DFT results

In experiments on unstrained Co (P63/mmc), the saturation moment per atom is 1.74 μB (0 K). When α-cobalt metal (P6_3/mmc) (+3.6% biaxial strain in the (0001) plane) is calculated with DFT-r2SCAN, the magnetic moment per atom is 1.76 Bohr magnetons per atom. We ran PW91 on Li3Fe3NbO8 (R-3m) and found that its magnetic moment per atom is 0.93 Bohr magnetons per atom. When the Co-Pd-Ni compound Co4Pd3Ni (Amm2) (-1% biaxial strain in the (001) plane) is calculated with DFT-PBEsol, the magnetic moment per atom is 1.08 Bohr magnetons per atom. We ran rVV10 on CoH2O2 (C2/m) and found that its magnetic moment per atom is 0.00 Bohr magnetons per atom. We ran LAK on silver cobaltite (P4/mmm) (remark: not the ground state) and found that its magnetic moment per atom is 0.80 Bohr magnetons per atom. When the sodium vanadium fluoride NaVF4 (P2_1/c) is calculated with DFT-r2SCAN, the magnetic moment per atom is 0.33 Bohr magnetons per atom. When the Fe-Co-Pt compound Fe2Co3Pt3 (Fmmm) (on the lattice of Fe2Co3Ni3) is calculated with DFT-r2SCAN, the magnetic moment per atom is 1.48 Bohr magnetons per atom. We ran DFT-PBE on zirconium cobalt trihydride (Cmcm) (+3% biaxial strain in the (001) plane, other dimensions held) and found that its magnetic moment per atom is 0.16 Bohr magnetons per atom. As measured, unstrained Fe0.75Co0.25 (alloy, Im-3m) has a saturation moment per atom of 2.45 μB (magnetization). When the Fe-Co compound Fe3Co (Cmmm) (+0.8% uniaxial strain along [100]) is calculated with DFT-PBEsol, the magnetic moment per atom is 2.23 Bohr magnetons per atom. We ran DFT-r2SCAN on the titanium molybdenum chromium nitride Ti3Mo2CrN6 (P3m1) (on the lattice of Hf3Mo2CrN6) and found that its magnetic moment per atom is 0.18 Bohr magnetons per atom. We ran DFT-PBEsol on CdCl2-type cobalt dichloride and found that its magnetic moment per atom is 1.00 Bohr magnetons per atom. We ran PW91 on the Fe-Co-Ni compound Fe3Co2Ni7 (P-4m2) and found that its magnetic moment per atom is 1.34 Bohr magnetons per atom. Measurements on LaFeO3 (orthorhombic perovskite, Pnma) find a saturation moment per atom of 0.0088 μB (single crystal, in a saturating field, weak ferromagnetic moment of canted antiferromagnet). We ran PW91 on cubic perovskite lanthanum iron oxide and found that its magnetic moment per atom is 0.61 Bohr magnetons per atom. We ran DFT-PBEsol on SrCaPbFeO6 (F-43m) and found that its magnetic moment per atom is 0.35 Bohr magnetons per atom. As measured, unstrained MnAu2 (tetragonal, I4/mmm) has a saturation moment per atom of 1.16 μB (in a saturating field, field-induced ferromagnetic state, extrapolated to infinite field and 0 K, magnetization). We ran AM05 on the Mn-Au compound MnAu2 (I4/mmm) (+3% biaxial strain in the (001) plane) and found that its magnetic moment per atom is 1.33 Bohr magnetons per atom. We ran DFT-r2SCAN on the La-Fe-Pt-Sn compound LaFePtSn2 (I-4m2) and found that its magnetic moment per atom is 0.58 Bohr magnetons per atom. We ran PBE+U on Mn6WO12 (R-3) and found that its magnetic moment per atom is 1.26 Bohr magnetons per atom. We ran DFT-PBE on the manganese cobalt silver antimonide Mn2CoAgSb2 (R3m) and found that its magnetic moment per atom is 1.34 Bohr magnetons per atom. When H12CuGeN2O6 (P-1) is calculated with PBEsol+D3, the magnetic moment per atom is 0.05 Bohr magnetons per atom. When the Co-Pt-Pd-Ni compound CoPtPdNi (Pmmm) is calculated with DFT-PBEsol, the magnetic moment per atom is 0.88 Bohr magnetons per atom. Experiment gives Fe0.2Co0.8 (alloy) a saturation moment per atom of 1.95 μB. When the Fe-Co compound FeCo4 (I4/mmm) is calculated with DFT-PBEsol, the magnetic moment per atom is 1.76 Bohr magnetons per atom. We ran DFT-HSE06 on Bi2Mn2O3Se2 (I4/mmm) (+1% uniaxial strain along [100]) (remark: not the ground state) and found that its magnetic moment per atom is 1.11 Bohr magnetons per atom. When GeMo2SnTe6 (R3) (-1.5% biaxial strain in the (0001) plane) is calculated with DFT (LDA), the magnetic moment per atom is 0.00 Bohr magnetons per atom. We ran DFT (LDA) on Pb2MnN2 (I4/mmm) and found that its magnetic moment per atom is 0.60 Bohr magnetons per atom. When the Ir-Rh-Co compound IrRhCo2 (P2/m) is calculated with WC, the magnetic moment per atom is 1.12 Bohr magnetons per atom. Experiment gives SrRuO3 (Pnma) at ambient pressure a saturation moment per atom of 0.32 μB. We ran DFT-PBE on cubic perovskite monostrontium ruthenate (at 5 GPa) and found that its magnetic moment per atom is 0.33 Bohr magnetons per atom. We ran DFT-PBE on AuCrS2 (R3m) and found that its magnetic moment per atom is 0.75 Bohr magnetons per atom. When the chromium titanium tantalum nitride CrTiTaN3 (P-3m1) is calculated with WC, the magnetic moment per atom is 0.35 Bohr magnetons per atom. When the Lu-Pr-Sn compound LuPrSn6 (P4/mmm) (+0.8% biaxial strain in the (001) plane) is calculated with DFT-PBE, the magnetic moment per atom is 0.31 Bohr magnetons per atom. We ran PBE+U on NaCoAsO4 (R-3) and found that its magnetic moment per atom is 0.43 Bohr magnetons per atom. When the vanadium niobium oxide VNbO4 (P2_1/c) (spins ferromagnetic) is calculated with DFT-PBEsol, the magnetic moment per atom is 0.33 Bohr magnetons per atom. When the barium ruthenium tantalum oxide Ba2RuTaO6 (Fm-3m) (+3% uniaxial strain along [001]) is calculated with DFT-r2SCAN, the magnetic moment per atom is 0.10 Bohr magnetons per atom.